First-principles data

tetragonal Ag10TiHf [I4/mmm], -0.5% uniaxial strain along [001] by HSE06 => near-Fermi-level density of states (DOS, window half-width ≈ 0.4 eV) 0.469 states/eV per atom, strain energy 0.044 meV/atom, σ_uniaxial (tensile > 0) -0.284 GPa
hexagonal NbZr3Se8 [P-6m2] by rev-vdW-DF2 => near-Fermi-level density of states (DOS, window half-width ≈ 0.4 eV) 0.570 states/eV per atom
tetragonal SnGaMn [I4/mmm], spins alternating (110) planes by optB86b-vdW => near-Fermi-level density of states (DOS, window half-width ≈ 0.4 eV) 0.729 states/eV per atom, largest atomic spin magnetic moment 2.099 Bohr magnetons
C14 Laves phase Re2U, +3% uniaxial strain along [0001] by HSE06 => near-Fermi-level density of states (DOS, window half-width ≈ 0.4 eV) 1.149 states/eV per atom
MgCdScN [R3m] by r²SCAN => near-Fermi-level density of states (DOS, window half-width ≈ 0.4 eV) 0.512 states/eV per atom, total energy with respect to the P2/m-ordered phase -165.7 meV/atom
monoclinic Zn4Au2Sc8MgLi [P2/m] by N12 => near-Fermi-level density of states (DOS, window half-width ≈ 0.4 eV) 0.990 states/eV per atom
hexagonal Mg3Fe2Ce [P6/mmm] by r²SCAN => near-Fermi-level density of states (DOS, window half-width ≈ 0.4 eV) 1.256 states/eV per atom, spin polarisation in the vicinity of the Fermi level 31.32 %, largest atomic spin magnetic moment 3.092 Bohr magnetons
Ti3PtS4Te4 [P2/m] by r²SCAN+rVV10 => near-Fermi-level density of states (DOS, window half-width ≈ 0.4 eV) 0.422 states/eV per atom
trigonal B5AlP5As [P3m1], -3% uniaxial strain along [11-20] by PBEsol => near-Fermi-level density of states (DOS, window half-width ≈ 0.4 eV) 0.147 states/eV per atom, strain energy 10.67 meV/atom, σ_uniaxial (tensile > 0) -8.759 GPa
rhombohedral Ge3Bi2Te6 [R3m], at 6 GPa by r²SCAN => near-Fermi-level density of states (DOS, window half-width ≈ 0.4 eV) 0.249 states/eV per atom
rhombohedral GaIn7N5Sb3 [R3m] by r²SCAN+rVV10+SOC => near-Fermi-level density of states (DOS, window half-width ≈ 0.4 eV) 0.207 states/eV per atom
triclinic TiZrSi4 [P-1], +4.5% shear strain between [100] and [010] by r²SCAN => near-Fermi-level density of states (DOS, window half-width ≈ 0.4 eV) 0.304 states/eV per atom, strain energy 9.856 meV/atom, shear component of the stress tensor 4.316 GPa
tetragonal NiCo2Fe9 [P4/mmm] by TASK => near-Fermi-level density of states (DOS, window half-width ≈ 0.4 eV) 0.487 states/eV per atom, spin polarisation in the vicinity of the Fermi level -47.57 %, largest atomic spin magnetic moment 2.998 Bohr magnetons
Ba3Ca3CdAu4 [Cm] by PBEsol => near-Fermi-level density of states (DOS, window half-width ≈ 0.4 eV) 0.712 states/eV per atom
monoclinic CrW4NbTiTa [Cm] by OFR2 => near-Fermi-level density of states (DOS, window half-width ≈ 0.4 eV) 0.886 states/eV per atom
cubic zirconium dodecaboride [Fm-3m], -1.2% biaxial strain in the (111) plane by PBEsol => near-Fermi-level density of states (DOS, window half-width ≈ 0.4 eV) 0.099 states/eV per atom, strain energy 4.543 meV/atom, half-trace of the in-plane stress tensor (compression negative) -8.085 GPa
rhombohedral Nb5TaC6 [R32], -1.5% biaxial strain in the (0001) plane by r²SCAN => near-Fermi-level density of states (DOS, window half-width ≈ 0.4 eV) 0.394 states/eV per atom, strain energy 10.65 meV/atom, half-trace of the in-plane stress tensor (compression negative) -8.915 GPa
cubic Ga12Mo [Im-3] by r²SCAN (remark: doubtful) => near-Fermi-level density of states (DOS, window half-width ≈ 0.4 eV) 0.214 states/eV per atom, Hill shear modulus 56.35 GPa, Hill Young's modulus EH 138.6 GPa, second-order elastic constant C11 153.6 GPa, second-order elastic constant C12 51.42 GPa, second-order elastic constant C44 60.15 GPa
In2AlSb3 [Fmmm] by r²SCAN (remark: doubtful: the cells may differ in a second way, such as a distortion that only some of them made, so their differences needn't come from the stated change) => near-Fermi-level density of states (DOS, window half-width ≈ 0.4 eV) 0.524 states/eV per atom
monoclinic Li4La4SiGe3 [C2] by PBEsol => near-Fermi-level density of states (DOS, window half-width ≈ 0.4 eV) 0.831 states/eV per atom, Hill shear modulus 18.11 GPa, Hill Young's modulus EH 48.65 GPa, Poisson's ratio from the Hill-averaged bulk and shear moduli 0.343, vL (polycrystal) 3.892 km/s, S-wave velocity of the polycrystalline material 1.903 km/s
trigonal Nb2WS2Se2Te2 [P3m1] by rVV10 => near-Fermi-level density of states (DOS, window half-width ≈ 0.4 eV) 0.637 states/eV per atom
triclinic Pt2Ta3ZrGe4 [P-1] by r²SCAN => near-Fermi-level density of states (DOS, window half-width ≈ 0.4 eV) 0.346 states/eV per atom, total energy with respect to the Cm-ordered phase -7.779 meV/atom
monoclinic nickel thiogallate [C2/m], -4.5% biaxial strain in the (001) plane by LDA => near-Fermi-level density of states (DOS, window half-width ≈ 0.4 eV) 0.398 states/eV per atom, largest atomic spin magnetic moment 0.390 Bohr magnetons
hexagonal Ga2Tl3Na3N6 [P-6], on the lattice of Na3In3Ga2N6 by r²SCAN => near-Fermi-level density of states (DOS, window half-width ≈ 0.4 eV) 0.443 states/eV per atom
cubic BiSnAg [F-43m] by PBEsol (remark: doubtful: the k-mesh, or the interpolation on it, may be too coarse) => near-Fermi-level density of states (DOS, window half-width ≈ 0.4 eV) 0.468 states/eV per atom
orthorhombic In2Co [Fddd], -0.75% uniaxial strain along [001] by r²SCAN+SOC (remark: doubtful: the average over energy may be far from the value at the Fermi level itself, and can even change the other way) => near-Fermi-level density of states (DOS, window half-width ≈ 0.4 eV) 0.862 states/eV per atom
rhombohedral Pd4CaO8 [R-3m], +3% biaxial strain in the (0001) plane, other dimensions held by r²SCAN+rVV10 (remark: doubtful: the average over energy may be far from the value at the Fermi level itself, and can even change the other way) => near-Fermi-level density of states (DOS, window half-width ≈ 0.4 eV) 0.689 states/eV per atom
orthorhombic TcUC2 [Pnma] by revTPSS => near-Fermi-level density of states (DOS, window half-width ≈ 0.4 eV) 1.198 states/eV per atom
monoclinic copper metagermanate [P2_1/c] by r²SCAN => near-Fermi-level density of states (DOS, window half-width ≈ 0.4 eV) 0.449 states/eV per atom
Ti3TaMn4 [Fmmm] by HSE06 => near-Fermi-level density of states (DOS, window half-width ≈ 0.4 eV) 0.922 states/eV per atom
hexagonal Fe3Ge, spins up-down-up-down by mBEEF => near-Fermi-level density of states (DOS, window half-width ≈ 0.4 eV) 0.852 states/eV per atom, largest atomic spin magnetic moment 2.432 Bohr magnetons [experiment: Fe3Ge (hexagonal kagome, Mn3Sn type, P63/mmc): ordered moment 2 μB (for Fe)]
RuWO5 [C2/c] by LDA => near-Fermi-level density of states (DOS, window half-width ≈ 0.4 eV) 0.638 states/eV per atom, largest atomic spin magnetic moment 0.000 Bohr magnetons